Simulation summary

CdI2-type magnesium bromide by PBE+D3(BJ) -> cell volume per atom 26 Å^3/atom
orthorhombic ordered Sn₀.₅Si₀.₂₅Ge₀.₂₅O₂ (Pmmn, no. 59) by MACE-MPA-0 (machine-learned potential) -> arithmetic mean of the Voigt and Reuss shear moduli 99.45 GPa, E_Hill 254.4 GPa, maximum zone-centre phonon frequency ω_max of the modelled cell 799.0 1/cm, energy relative to the ordered Imm2 structure -0.799 meV atom⁻¹, Voigt-Reuss-Hill Poisson ratio ν_VRH 0.279, isotropic aggregate V_P 7.339 km/s
B2CO (P3m1) by rev-vdW-DF2 -> formation energy per atom -0.8 eV per atom
monoclinic GeSi₂O₆ (C2, no. 5), +2.4% (001) biaxial strain by HSE06@PBE -> calculated E_g 6.4 eV
monoclinic ordered Sn₀.₃Ge₀.₄Si₀.₃ (Cm, no. 8) by PBE -> formation energy per atom 0.1 eV per atom
cubic palladium monosilicide (P2₁3, no. 198) by PBE -> lowest optical phonon frequency at Γ (imaginary shown as negative) 65.55 1/cm
ScSbSeTe₂, ultrathin sheet by PBE (remark: without LO-TO splitting) -> maximum zone-center phonon frequency (no LO-TO splitting) 243 1/cm
hexagonal Co₆MoNb (P6̄m2, no. 187) by PBE -> formation energy per atom -0.1 eV per atom
trigonal PbSi₄C₅ (P3m1, no. 156) by HSE06@PBE -> calculated E_g 1.3 eV
monoclinic InKP₂S₇ (C2, no. 5) by PBE -> density 2.427 g/cm3, ⟨d_NN⟩ 2.227 Å, lattice parameter along the a axis 8.919 Å, unit cell dimension b 10.16 Å, unit cell dimension c 6.817 Å, β (conventional cell) 102.8 degrees; vs lab value: a = 8.751, b = 9.969 Å (X-ray diffraction, on the paper's own axes); InKP2S7 (phase not stated): density = 2.686 g/cm³ (single crystal, calculated from X-ray cell)
CsCNS (Pnma), +1.2% shear strain between [010] and [001] by r²SCAN+rVV10 -> calculated direct band gap 4.592 eV
trigonal ordered Ga₀.₇₅Al₀.₂₅N (P3m1, no. 156), +3% (0001) biaxial strain by PET-MAD-S 1.6 (machine-learned potential) -> cell volume per atom 12 Å^3/atom
monoclinic TiMoSe₃Te (P2₁/m, no. 11), uniaxial strain ε = +1% along [100] by rev-vdW-DF2 -> lattice parameter along the a axis 6.272 Å, unit cell dimension b 3.434 Å, unit cell dimension c 12.43 Å, density 6.303 g/cm3, ⟨d_NN⟩ 2.584 Å, minimum first-shell distance around Se 2.515 Å
rhombohedral ZrCo₂CaO₆ (R32, no. 155) by PBEsol (remark: doubtful: the gap is so narrow that the bands may be inverted) -> hole conductivity effective mass (directional harmonic mean) 1.936 m₀
CuSnO₂, ultrathin sheet by PBE+SOC (remark: doubtful) -> mean density of states in a window of roughly ±0.2 eV centred on E_F 0.279 states/eV per atom
BiSbSe3 (P21/m) by optB88-vdW (remark: doubtful: the gap is so narrow that the bands may be crossed or inverted) -> calculated direct band gap 0.127 eV
rhombohedral ordered Hf₀.₇₅Ti₀.₂₅N (R3̄m, no. 166), +1% (0001) biaxial strain by PBEsol -> mean density of states in a window of roughly ±0.2 eV centred on E_F 0.317 states/eV per atom, energy difference ΔE with respect to the unstrained lattice 3.186 meV atom⁻¹, average in-plane normal stress (+ tensile, − compressive) 4.685 GPa
cubic AlMn₃Ir₄ (Im3̄m, no. 229) by MACE-MPA-0 (machine-learned potential) -> lowest optical phonon frequency at Γ (imaginary shown as negative) 84.69 1/cm
orthorhombic lanthanum vanadite, ferromagnetic (010) sheets with alternating magnetization by PBE -> net magnetization 0.0 μB per atom
hexagonal NbTa₂N₃ (P6̄m2, no. 187) by r2SCAN (remark: doubtful: it includes the strain energy of another functional's geometry) -> formation energy per atom -1.1 eV per atom
ordered Hf₀.₅Zr₀.₅NCl, ultrathin sheet by PBEsol -> lattice parameter along the a axis 3.572 Å, ⟨d_NN⟩ 2.316 Å, thickness between the outermost atoms 6.173 Å
orthorhombic VMo₃S₈ (Imm2, no. 44), strained +1.5% in shear between [100] and [001] by r²SCAN+D3(BJ) -> mean density of states in a window of roughly ±0.4 eV centred on E_F 0.226 states/eV per atom, energy difference ΔE with respect to the unstrained lattice 1.028 meV atom⁻¹, tangential stress 1.249 GPa
rhombohedral NbCrN₂ (R3̄m, no. 166) by PBEsol -> net magnetization 0.5 μB per atom
tetragonal ordered MgS₀.₅Te₀.₅ (P4̄m2, no. 115) by PBE (remark: without LO-TO splitting) -> maximum zone-center phonon frequency (no LO-TO splitting) 293 1/cm
rhombohedral Cd₃GeS₄ (R3m, no. 160) by MS2 (remark: doubtful: it includes the strain energy of another functional's geometry) -> formation energy per atom -0.5 eV per atom
rhombohedral GaInNAs (R3m, no. 160) by r2SCAN -> cell volume per atom 19 Å^3/atom
orthorhombic germanium difluoride (Pnma, no. 62), +1.5% (001) biaxial strain by MACE-MPA-0+D3(BJ) (machine-learned potential) -> cell volume per atom 18 Å^3/atom; vs lab value: unstrained GeF2 (P212121): volume = 16.73 Å³/atom (diffraction)
D023 zirconium trialuminide, +1.5% (001) biaxial strain by TPSS -> mean density of states in a window of roughly ±0.2 eV centred on E_F 0.284 states/eV per atom
monoclinic ordered AlP₀.₇₅As₀.₂₅ (Pm, no. 6) by WC -> cell volume per atom 21 Å^3/atom
tetragonal Nb₂HfN₃ (I4/mmm, no. 139) by PBE -> cell volume per atom 11 Å^3/atom
hexagonal manganese telluride (P6₃/mmc, no. 194), +3.6% biaxial strain in (0001), no Poisson relaxation by TPSS (remark: doubtful) -> mean density of states in a window of roughly ±0.2 eV centred on E_F 0.148 states/eV per atom
PbSnSTe (P4/mmm) by PET-OMat-S (machine-learned potential) -> cell volume per atom 31 Å^3/atom